{"formula": "Hf2ZrCN2(010) slab", "sg": "Imm2", "case": "slab thickness = 6.8 Å", "xc": "DFT-PBE", "computed Eg [eV]": 0.00}
{"formula": "PdCrSb2", "case": "(10-10) film, about 7 Å thick, with Si for the outermost Sb", "xc": "DFT-PBE", "workfunction [eV]": 4.42}
{"formula": "ordered Zr0.5Ti0.5N", "sg": "R-3m", "case": "neutral nitrogen interstitial (N_{i}), 28-atom host supercell, chemical potentials taken from the elemental phases", "xc": "optB88-vdW", "remark": "doubtful: it includes the strain energy of another functional's geometry", "E_form [eV]": 4.16}
{"formula": "Bi5SbTe9", "case": "neutral tellurium vacancy defect (Vac_{Te}) (site 7 of 9) in a sheet, 30-atom host supercell, chemical potentials taken from the elemental phases", "xc": "LAK", "remark": "doubtful: it includes the strain energy of another functional's geometry", "E_form [eV]": 1.17}
{"formula": "Ca3GeO", "sg": "Imma", "case": "neutral H interstitial, 30-atom cell", "xc": "r²SCAN+D3(BJ)-ATM", "remark": "doubtful", "net μ_spin per cell [Bohr magnetons]": 0.259, "highest spin magnetic moment among all atomic sites [Bohr magnetons]": 0.030}
{"formula": "ferroelectric LiTaO3(11-20) slab", "sg": "R3c", "case": "slab thickness = 7.7 Å", "xc": "DFT-PBE", "VBM depth below vacuum [eV]": 7.12}
{"formula": "ilmenite-type MgSnO3", "sg": "R-3", "case": "(11-20) surface, 10.6 Å film", "xc": "DFT-PBE", "remark": "doubtful: it includes the strain energy of another functional's geometry", "specific surface energy [J/m²]": 1.57}
{"formula": "Ag5O6I", "sg": "R-3c", "case": "neutral hydrogen interstitial (H_{i}), 24-atom host supercell, chemical potentials taken from the elemental phases", "xc": "DFT (LDA)", "remark": "doubtful: it includes the strain energy of another functional's geometry", "E_form [eV]": -0.93}
{"formula": "chalcopyrite BeSnP2", "xc": "r²SCAN+D3(BJ)", "average volume per atom [Å³ per atom]": 19.6}
{"formula": "Lu2Si3N4O3(100) slab", "sg": "P-421m", "case": "slab thickness = 7.6 Å", "xc": "DFT-r2SCAN", "CBM depth below vacuum [eV]": 2.98}
{"formula": "CdPbSeTe(11-20) slab", "sg": "P3m1", "case": "slab thickness = 11.6 Å", "xc": "DFT-PBE", "specific surface energy [J/m²]": 0.14}
{"formula": "YRu2Si2", "sg": "I4/mmm", "lab value": "a = 4.158, c = 9.546 Å (ThCr2Si2-type body-centered tetragonal, quoted experimental structure)", "xc": "DFT-r2SCAN", "cell parameter a [Å]": 4.168, "cell length c [Å]": 9.532}
{"formula": "TiTaWN3", "sg": "P3m1", "case": "neutral nitrogen vacancy defect (Vac_{N}) (next to 3 Ta and 3 W), 24-atom host supercell, chemical potentials taken from the elemental phases", "xc": "DFT-r2SCAN", "E_form [eV]": 4.02}
{"formula": "RuB2", "sg": "Pmmn", "case": "neutral B-on-Ru antisite, 24-atom cell", "xc": "r²SCAN+rVV10", "density of states N(E) averaged over approximately EF ± 0.4 eV [states/eV per atom]": 0.218}
{"formula": "Na3AuS2", "sg": "R-3c", "lab value": "a = 7.623, c = 16.672 Å (diffraction)", "xc": "DFT-PBEsol", "cell parameter a [Å]": 7.616, "cell length c [Å]": 16.56}
{"formula": "Th2SiGeO8", "sg": "I-4m2", "xc": "DFT-r2SCAN", "formation enthalpy [eV per atom]": -3.32}
{"formula": "diamond cubic Si", "sg": "Fd-3m", "case": "(110) surface, 9.6 Å film, hydrogen-capped", "xc": "DFT-PBEsol", "surface energy γ relative to the bulk crystal and gas-phase H2 [J/m²]": 0.181}
{"formula": "ZrGeO4(001) slab", "sg": "I41/a", "case": "slab thickness = 10.5 Å", "xc": "MACE-MPA-0 (machine-learned potential)", "specific surface energy [J/m²]": 0.89}
{"formula": "zinc-blende Sn0.5Si0.5", "xc": "DFT-r2SCAN", "computed Eg [eV]": 0.80}
{"formula": "Ti2Nb2CN3", "sg": "I4/mmm", "case": "lead at the niobium position (Pb_{Nb}), substitution level 1/8", "xc": "DFT-PBEsol", "cell parameter a [Å]": 4.374, "cell length c [Å]": 8.706, "average distance from the impurity site to the 6 nearest atoms [Å]": 2.274, "ΔV_atom/V_atom [%]": 3.103}
{"formula": "InSbSe3", "sg": "R3m", "lab value": "InSbSe3 (α, orthorhombic): band gap 1.1 eV", "xc": "DFT-HSE06", "computed Eg [eV]": 0.55}
{"formula": "Cs2NaBr3", "sg": "P-3m1", "xc": "DFT-PBEsol", "cell parameter a [Å]": 4.732, "cell length c [Å]": 12.03, "D_calc [g/cm^3]": 3.763, "avg. NN distance rNN [Å]": 3.330, "closest atom–atom distance [Å]": 3.121}
{"formula": "ordered W0.75Mo0.25O3", "sg": "Pmm2", "case": "neutral hydrogen interstitial (H_{i}), 32-atom supercell", "xc": "DFT-PBE", "remark": "doubtful", "highest spin magnetic moment among all atomic sites [Bohr magnetons]": 0.377}
{"formula": "Si6C5Ge", "sg": "P31m", "case": "P substituting for Si (site 3 of 3), 1 in 18", "xc": "DFT-r2SCAN", "cell parameter a [Å]": 5.578, "cell length c [Å]": 5.246, "average distance from the impurity site to the 3 nearest atoms [Å]": 2.030, "ΔV_atom/V_atom [%]": 0.217}